DFT results

## PdNiSi2 in Pmn21, (100) surface, 6.8 Å film
r²SCAN+rVV10 results
workfunction: 4.75 eV

## gamma-gallium selenide
PBE0@PBE results
calculated E_gap: 1.90 eV
measured: band gap = 2.0 eV

## LiNH2O3 in P2_1/c, monoclinic, 2D sheet, layer number N = 1
r2SCAN results
average electron effective mass: 2.98 mₑ

## GeBiSbTe4 in R3m, rhombohedral, Al-for-Ge substitution, site fraction 1/4
PET-OMAD-S (machine-learned potential) results
remark: doubtful: it includes the strain energy of another functional's geometry
substitution energy: -0.34 eV